Simulation summary

Within SevenNet-0+D3(BJ) (machine-learned potential), a neutral Br vacancy in Rb4PbBr6 (R-3c) (44-atom cell, from the pure elements) is found to have a defect formation energy of 2.16 eV.

In the lab, Te3SeO8 (P-1) shows a volume of 14.64 Å³/atom (diffraction). Te3SeO8 (C2, no. 5) was studied in DFT-PBEsol, where its volume equals 14.2 Å³ per atom.

Within DFT-r2SCAN, ordered ZnTe0.4S0.2Se0.4 (P1, no. 1) is found to have a lattice constant a of 5.786 Å, a lattice constant b of 7.086 Å and a lattice constant c of 7.086 Å.

Within DFT (LDA), Si4C (Imm2) is found to have a density of states within about 0.4 eV of the Fermi level of 0.080 states/eV per atom.

As measured, bulk ScGe2 (Cmcm) has a band gap of 0 eV (a metal, no gap). Within HISS, the (100) surface of ScGe2 (Cmcm) (3.9 Å film) is found to have a calculated band gap of 0.00 eV.

Within r2SCAN+SOC, Hf5Ti2C7 (C2/m, no. 12) is found to have a density of states within about 0.4 eV of the Fermi level of 0.130 states/eV per atom.

A substitutional Pb impurity at the Ge site (Pb_Ge) (8-fold site) in Ca5Ge3 (I4/mcm, no. 140) (1 in 12) was studied in AM05 (remark: doubtful: it includes the strain energy of another functional's geometry), where its substitution energy equals -0.05 eV.

In the lab, PrCu2Si2 (I4/mmm) shows an ordered moment of 2.51 μB (for Pr). PrCu2Si2 (I4/mmm) was studied in DFT-r2SCAN, where its density of states within about 0.2 eV of the Fermi level equals 0.624 states/eV per atom, its spin polarisation near the Fermi level equals 56.63 % and its largest spin moment on one atom equals 2.052 μB.

VMoFe2 (P4/mmm, no. 123) was studied in DFT-PBEsol, where its elastic constant C13 equals 182.5 GPa, its elastic constant C33 equals 432.2 GPa, its elastic constant C44 equals 110.6 GPa, its Poisson's ratio (Hill average) equals 0.318, its longitudinal speed of sound in a polycrystal equals 6.840 km/s and its transverse speed of sound in a polycrystal equals 3.535 km/s.

A neutral Al vacancy (site 1 of 4) in GaAlP2 (C2) (32-atom cell, from the pure elements) was studied in DFT-r2SCAN, where its defect formation energy equals 5.29 eV.

Within v2-sregTM, Sc2PdCu2 (I4/mmm) is found to have a density of states within about 0.2 eV of the Fermi level of 0.442 states/eV per atom.

Zn substituting for Al in a sheet of AlCl3 (1 in 8) was studied in DFT-HSE06, where its substitution energy equals 4.44 eV.

A substitutional S impurity at the F site (S_F) (site 2 of 5) in K2HTiF7 (P21/m, no. 11) (1 in 28) was studied in DFT-PBEsol, where its net spin moment of the cell equals 1 μB.

Within AM05, the (0 0 1) face of SrCa4Au2 (P21/m, no. 11) (8.1 Å film) is found to have a work function of 1.36 eV.

NaAgN2O4 (Fdd2) was studied in BLYP, where its calculated smallest direct gap equals 2.117 eV.

Within WC, K2NaCrH6 (Fm-3m) is found to have a calculated widest gap near the Fermi level of 2.118 eV and a calculated gap between filled and empty levels of 2.118 eV.

TiTa5Ni2 (P-4m2, no. 115) was studied in PET-OMat-S (machine-learned potential), where its shear modulus (Hill average) equals 77.96 GPa, its Young's modulus (Hill average) equals 204.2 GPa, its elastic constant C11 equals 336.6 GPa, its elastic constant C12 equals 101.5 GPa, its elastic constant C13 equals 101.9 GPa and its elastic constant C33 equals 323.5 GPa.

Within DFT-PBEsol, a neutral Pd vacancy in SrPd2Zn (C2/m) (36-atom cell) is found to have a density of states within about 0.4 eV of the Fermi level of 0.352 states/eV per atom.

Within DFT-r2SCAN, a substitutional Sb impurity at the Pb site (Sb_Pb) in La5Pb3S (P63/mcm, no. 193) (1 in 12) is found to have a density of states within about 0.4 eV of the Fermi level of 0.652 states/eV per atom.

The (0 1 0) face of SnGe2Se2Te (Cmc21, no. 36) (9.1 Å film) was studied in vdW-DF2 (remark: doubtful: it includes the strain energy of another functional's geometry), where its surface energy equals 0.16 J/m².

A neutral Al monovacancy (V_Al) in Ti4CrAlN2 (P-6m2, no. 187) (32-atom cell) was studied in DFT-PBEsol, where its density of states within about 0.4 eV of the Fermi level equals 0.769 states/eV per atom, its spin polarisation near the Fermi level equals -5.48 %, its net spin moment of the cell equals 12.46 μB and its largest spin moment on one atom equals 2.296 μB.

Al substituting for As in LaPtAs (P63/mmc) (1 in 12) was studied in DFT-HSE06, where its substitution energy equals 1.43 eV.

A neutral Mg monovacancy (V_Mg) (14-fold site) in Mg2Pd (I41/amd, no. 141) (48-atom cell) was studied in optB88-vdW, where its density of states within about 0.4 eV of the Fermi level equals 0.369 states/eV per atom.

ordered Sc0.2In0.2Ga0.2Al0.4N (C2221, no. 20) was studied in PET-MAD-S 1.6 (machine-learned potential), where its energy of formation equals -1.13 eV per atom.

Within DFT-r2SCAN, the (1 0 0) face of SrAc2S2H4 (I4/mmm, no. 139) (4.2 Å film) is found to have a calculated smallest direct gap of 2.769 eV.

Within SevenNet-l3i5 (machine-learned potential), the (1 0 0) face of Cs2ReFBr5 (I4mm, no. 107) (14.9 Å film) (remark: not the ground state) is found to have a surface energy of 0.03 J/m².

Within PET-MAD-S 1.6 (machine-learned potential), a neutral Nb monovacancy (V_Nb) in Nb3W (R-3m, no. 166) (32-atom cell, Nb-rich) is found to have a defect formation energy of 2.99 eV.

Within DFT-PBEsol, Fr3OI (P63/mmc, no. 194) is found to have a volume of 41.1 Å³ per atom.

Within DFT (LDA), the (10-11) face of Pd2AuBi4 (R-3m, no. 166) (11.8 Å film) (remark: doubtful: it includes the strain energy of another functional's geometry) is found to have a surface energy of 0.80 J/m².

Within DD-RSH-CAM, a substitutional Cd impurity at the In site (Cd_In) in ordered In0.25Ga0.5Al0.25As (Pmm2, no. 25) (1 in 4) (remark: doubtful) is found to have a net spin moment of the cell of 0.500 μB and a largest spin moment on one atom of 0.123 μB.

A neutral W monovacancy (V_W) in WMoC (P-3m1, no. 164) (24-atom cell) was studied in DFT-r2SCAN, where its density of states within about 0.4 eV of the Fermi level equals 0.470 states/eV per atom.

Within SCAN0, ZnGa2Po2Te2 (C2, no. 5) is found to have a calculated band gap of 1.38 eV.